Calculated properties

Measurements on Al0.2Ga0.8N (alloy, P63mc) find an optical gap of 3.88 eV (film, 298 K, n-type, on sapphire, transmission cut-off near 320 nm, optical transmission). Within PBEsol+D3(BJ), Ga₄AlN₅ [No. 119] is found to have a calculated direct band gap of 2.169 eV.
Within PBEsol, Y₂IrGa₃ [No. 8] is found to have a polycrystalline longitudinal elastic wave velocity vl of 4.412 km/s, a polycrystalline transverse sound velocity of 2.366 km/s and a Debye temperature from elastic wave velocities of 293.8 K.
Within HSE06, Mo₂CSi [No. 194] (remark: without LO-TO splitting) is found to have a maximum zone-center phonon frequency (no LO-TO splitting) of 617 cm^-1.
Within LDA, Sc2InAlGaN5 [Cm] is found to have a volume of 10.4 Å³ per atom.
K₂NaH₂F [No. 8] (+2.4% biaxial strain in (001), no Poisson relaxation) was studied in r2SCAN+D3(BJ), where its average ε∞ equals 2.402 and its zero-frequency electronic refractive index (directional average) equals 1.550.
Within mBEEF, Au3Cd2 [I4/mmm] (on the lattice of Au3Ag2) is found to have a calculated energy gap of 0.00 eV.
MgCu₂GeTe₃Se [No. 8] was studied in PET-OMAD-S (machine-learned potential), where its heat of formation equals -0.28 eV per atom.
YPtP [No. 187] was studied in r2SCAN, where its density of states N(E) averaged over approximately EF ± 0.2 eV equals 0.361 states/eV per atom and its average band velocity magnitude at EF equals 5.574 10⁵ m/s.
Within r2SCAN+rVV10, PbAl2ZrO6 [P-3m1] is found to have an electron effective mass m* of 1.55 m_0.
K₄InI₃Br₂ [No. 12] was studied in HSE06, where its calculated energy gap equals 3.38 eV.
Cu₂NiSiO₄ [No. 10] ([001] axis strained uniaxially by +0.8%) was studied in PBE0 (remark: without LO-TO splitting), where its maximum zone-center phonon frequency (no LO-TO splitting) equals 797 cm^-1.
Within PBEsol, Mg₂HgZnTeS₃ [No. 8] (remark: doubtful) is found to have an average ε∞ of 6.485 and a zero-frequency electronic refractive index (directional average) of 2.547.
Within PBEsol, hafnium diantimonide [No. 129] (remark: without LO-TO splitting) is found to have a maximum zone-center phonon frequency (no LO-TO splitting) of 206 cm^-1.
CaIn₃ [No. 221] was studied in LDA, where its incompressibility equals 49 GPa.
gamma-TiCu [P4/nmm] (+1.5% biaxial strain in the (110) plane) was studied in EAM (force field) (remark: without LO-TO splitting), where its maximum zone-center phonon frequency (no LO-TO splitting) equals 259 cm^-1.
In the lab, BaAl2O4 (P63) shows an optical gap of 6.5 eV (roughly, at 10 K, by ultraviolet excitation spectroscopy, on a powder). Within r2SCAN+rVV10, BaAl2O4 [P6322] is found to have a calculated energy gap of 4.43 eV.
Within MACE-MPA-0 (machine-learned potential), AgCu₂SbTe₄ [No. 121] (biaxial ε∥ = +0.75%, (110) plane) is found to have a strain energy of 0.658 meV atom⁻¹ and a ⟨σ∥⟩ (tension positive) of 0.458 GPa.
Within r2SCAN, cubic Laves phase TaCr₂ ([111] axis strained uniaxially by +2%) (remark: without LO-TO splitting) is found to have a maximum zone-center phonon frequency (no LO-TO splitting) of 411 cm^-1.
Within HSE06, ZrIn2Ga [I4/mmm] is found to have an incompressibility of 93 GPa.
Within EAM (force field), Ta₃WNi₂ [No. 42] is found to have a Hill-averaged shear modulus GH of 72.86 GPa, an E_VRH of 194.5 GPa, a maximum zone-centre phonon frequency ω_max of the modelled cell of 310.8 cm^-1, a ΔH_mix relative to W₂Ni (I4/mcm) and Ta₂Ni (I4/mcm) of -14.78 meV atom⁻¹, a Poisson's ratio (Hill) of 0.335 and a polycrystalline longitudinal elastic wave velocity vl of 4.347 km/s.
Mg₅Zn [No. 187] was studied in HSE06, where its calculated energy gap equals 0.00 eV.
Within r2SCAN, CaAg₂SnSe₄ [No. 82] is found to have an electron effective mass m* of 0.17 m_0.
Within LDA, Sn3Si7 [Imm2] is found to have a density of states N(E) averaged over approximately EF ± 0.2 eV of 0.106 states/eV per atom.
Within r2SCAN, TiTa₂Mo₅ [No. 139] is found to have a heat of formation of -0.14 eV per atom.
Within HSE06, Ru₃Zn [No. 187] is found to have a density of states N(E) averaged over approximately EF ± 0.2 eV of 0.400 states/eV per atom and an average band velocity magnitude at EF of 6.995 10⁵ m/s.
CsRbK₂I₄ [No. 10] was studied in HSE06, where its cell parameter a equals 9.042 Å, its b equals 5.215 Å, its unit-cell edge length c equals 9.076 Å, its mass density equals 3.307 g/cm3, its mean nearest-neighbour distance equals 3.637 Å and its conventional unit cell angle β equals 109.4 °.
L12 CrPd₃ was studied in r2SCAN (remark: not the ground state), where its mass density equals 10.46 g/cm3, its mean nearest-neighbour distance equals 2.752 Å, its cell parameter a equals 3.891 Å and its average distance from the Pd site to its 12 nearest neighbors equals 2.752 Å.
Hf₂TiS₅Se [No. 8] was studied in r2SCAN+D3(BJ), where its shortest bond length from Se to its first coordination sphere equals 2.580 Å and its d_max from Se to its first coordination shell equals 2.646 Å.
InBiO₂ [No. 194] (-3.6% biaxial strain in (112̄0), no Poisson relaxation) was studied in PET-OMat-S (machine-learned potential) (remark: without LO-TO splitting), where its maximum zone-center phonon frequency (no LO-TO splitting) equals 584 cm^-1.
Within HSE06+D3, TiSeHI [R3m] is found to have a calculated energy gap of 1.52 eV.
CSi₃ [No. 187] was studied in optPBE-vdW, where its volume equals 15.2 Å³ per atom.
Within r2SCAN, SrMoF₆ [No. 12] (remark: doubtful: it relaxed to a cell whose proportions differ from the given one's by over 8%) is found to have a total magnetic moment per atom of 0.25 μB/atom.